First-principles data

Compound, Symmetry, System, Theory, Incompressibility [GPa], measured
Y4CPb2, I4/mmm, -, SevenNet-l3i5 (machine-learned potential), 64, -
CsNbCl3, P6_3/mmc, -, PET-OMat-S (machine-learned potential), 16, -
V2Pt3, Cmcm, using the V2Ni3 cell parameters, PET-OMat-S (machine-learned potential), 658, -
SrZrTeO6, P312, -, DFT (PBEsol), 92, -
MnCoF6, R-3, -, DFT (PBEsol), 40, -
Sr2IrH5, I4mm, -, DFT-LDA, 52, -
Na2SnI4, Cmmm, -, PET-OMat-S (machine-learned potential), 11, -
CsRbReO4, I-4, -, r2SCAN meta-GGA, 15, -
PdRu8, I4/mmm, -, MACE-MPA-0 (machine-learned potential), 278, -
MnNi5Ga4, P4/mmm, -, DFT (PBEsol), 176, -
In3Se3S, R-3m, -, DFT (PBEsol), 54, -
ZnSc2GeN4, I-42m, on the lattice of ZnGa2GeN4, DFT (PBEsol), 253, -
Ag3Co5, Pmm2, -, MACE-MPA-0 (machine-learned potential), 133, -
nickel, R-3m, -, r2SCAN meta-GGA, 215, Ni (Fm-3m): bulk modulus 187.6 GPa (0 K)
Nb4WCr3N4, Amm2, -, MACE-MPA-0 (machine-learned potential), 295, -
Tl2O6BrCl, R3m, -, HSE06 hybrid DFT, 13, -
LaSc6GaN8, C2/m, -, PET-OMAD-S (machine-learned potential), 181, -
Ca2PbBiO6, R3, -, MACE-MPA-0 (machine-learned potential), 103, -
Nb2RuCu3, P6_3/mmc, -, r2SCAN meta-GGA, 202, -
NaCuNiSe2, Cm, -, SevenNet-0 (machine-learned potential), 46, -
Ta6W5Ru, Immm, -, MACE-MPA-0 (machine-learned potential), 309, -
Fe7Co2, P-3m1, -, EAM (force field), 180, -
Sr2SH2, P-3m1, -, DFT (PBEsol), 45, -
Hf3GeO8, I-42m, using the Hf3SiO8 cell parameters, SevenNet-l3i5+D3(BJ) (machine-learned potential), 237, -